Simulation summary

At the PBE level, PbSiGe2 (#160) shows an electronic density of states near the Fermi level (within about 0.2 eV) of 0.154 states/eV per atom, an avg. Fermi velocity v_F of 5.952 10⁵ m/s, a Voigt–Reuss–Hill shear modulus of 26.40 GPa, a Hill-averaged Young's modulus of 66.93 GPa, a C11 of 83.80 GPa and a C12 of 31.09 GPa.

At the LDA level, ZrMoTe4 (#187) (+4.5% biaxial strain in the (0001) plane) (remark: doubtful) shows an electronic density of states near the Fermi level (within about 0.2 eV) of 0.345 states/eV per atom.

At the r2SCAN level, MnP (manganese monophosphide) (#194) (on the lattice of MnAs) shows an electronic density of states near the Fermi level (within about 0.2 eV) of 0.491 states/eV per atom, an avg. Fermi velocity v_F of 4.608 10⁵ m/s, a spin polarisation of the electronic states near the Fermi level of 8.68 % and a largest single-site spin moment (m_max) of 3.337 μ_B. Measurements on unstrained MnP (Pnma) find an ordered moment of 1.3 μB (for Mn).

According to PBEsol, Ta4WN5 (#187) (-1% uniaxial strain along [0001]) has an electronic density of states near the Fermi level (within about 0.2 eV) of 0.229 states/eV per atom, a ΔE vs. the undeformed cell of 2.384 meV atom⁻¹ and a tension-positive uniaxial stress of -7.330 GPa.

At the LDA level, TiGa2AlP4 (Pm) shows an electronic density of states near the Fermi level (within about 0.2 eV) of 0.487 states/eV per atom and a largest single-site spin moment (m_max) of 0.000 μ_B.

At the PBE+rVV10L level, AuGaS2 (#187) shows an electronic density of states near the Fermi level (within about 0.2 eV) of 0.283 states/eV per atom.

According to LDA, AlB3N2Sb2 (#156) has an electronic density of states near the Fermi level (within about 0.2 eV) of 0.207 states/eV per atom.

At the PBE level, HfNbN2 (#123) shows an electronic density of states near the Fermi level (within about 0.2 eV) of 0.453 states/eV per atom, a Voigt–Reuss–Hill shear modulus of 145.8 GPa, a Hill-averaged Young's modulus of 373.9 GPa, a C11 of 473.9 GPa, a C12 of 262.7 GPa and a C13 of 127.3 GPa.

According to PBE, CrWB2 (#38) (-1.2% biaxial strain in the (100) plane) has an electronic density of states near the Fermi level (within about 0.2 eV) of 0.526 states/eV per atom and an avg. Fermi velocity v_F of 4.433 10⁵ m/s.

According to revPBE, Y2Li2MgSn (P-6m2) has an electronic density of states near the Fermi level (within about 0.2 eV) of 0.948 states/eV per atom.

At the SCAN level, B20 PtAl (#198) shows an electronic density of states near the Fermi level (within about 0.2 eV) of 0.151 states/eV per atom.

At the LDA level, Hf3Nb2N5 (#166) shows an electronic density of states near the Fermi level (within about 0.2 eV) of 0.349 states/eV per atom.